| Crystal | Symmetry | Case | Functional | Remark | V/N [Å3/atom] | lab value |
|---|---|---|---|---|---|---|
| AlHf | P4/mmm, tetragonal | - | PET-OMat-S (machine-learned potential) | - | 18.8 | - |
| ordered Nb₀.₅Ta₀.₅Si₂ | Pmma, orthorhombic | - | DFT-LDA | - | 14.6 | - |
| Bi₄SnTe₇ | P-3m1, trigonal | biaxial ε_∥ = +2.4%, (0001) plane | GFN1-xTB (tight binding) | - | 29.8 | - |
| ScGaO₃ | R3c, rhombohedral | - | SevenNet-0 (machine-learned potential) | - | 11.0 | - |
| AlGaIn₂N₄ | Pm, monoclinic | uniaxial [010] strain of +1% | GFN1-xTB (tight binding) | - | 15.0 | - |
| YF₃ | Pm-3m, cubic | relaxed from the R32 structure | PET-OMat-S (machine-learned potential) | - | 20.9 | YF3 (Pnma): volume 11.96 Å³/atom (diffraction) |
| polar orthorhombic ZrO₂ | - | - | SevenNet-l3i5 (machine-learned potential) | - | 11.8 | volume 11.28 Å³/atom (diffraction) |
| NiCo₂RuSi₈ | R3m, rhombohedral | P = 7.5 GPa | GFN1-xTB (tight binding) | - | 13.9 | - |
| Sr2CuO3 | Immm | +1% biaxial strain in the (001) plane | PET-OMat-S (machine-learned potential) | - | 15.1 | unstrained Sr2CuO3 (Immm): volume 14.54 Å³/atom (diffraction) |
| SnSi7C4Ge4 | P3m1 | at 10 GPa | GGA-PBEsol | doubtful: the cells may differ in a second way, such as a distortion that only some of them made, so their differences needn't come from the stated change | 13.9 | - |
| gray antimony (Sb) | - | P = 6 GPa | GGA-PBEsol | doubtful | 26.4 | Sb (R-3m) at ambient pressure: volume 30.20 Å³/atom (diffraction) |
| Sn₂Ni₄La | I4/mcm, tetragonal | - | GGA-PBE | - | 17.0 | - |
| ordered NaBr₀.₇₅Cl₀.₂₅ | Pm-3m, cubic | biaxial ε_∥ = +2%, (001) plane | GGA-PBEsol | - | 25.7 | - |
| ordered Mg₀.₂Zn₀.₈O | R3m, rhombohedral | biaxial ε_∥ = +4.5%, (0001) plane | GGA-PBE | - | 13.1 | - |
| Ta3NbC2 | P21/m | - | GGA-PBEsol | - | 13.7 | - |
| PtLi₂C₂ | P-3m1, trigonal | - | r²SCAN | - | 13.3 | - |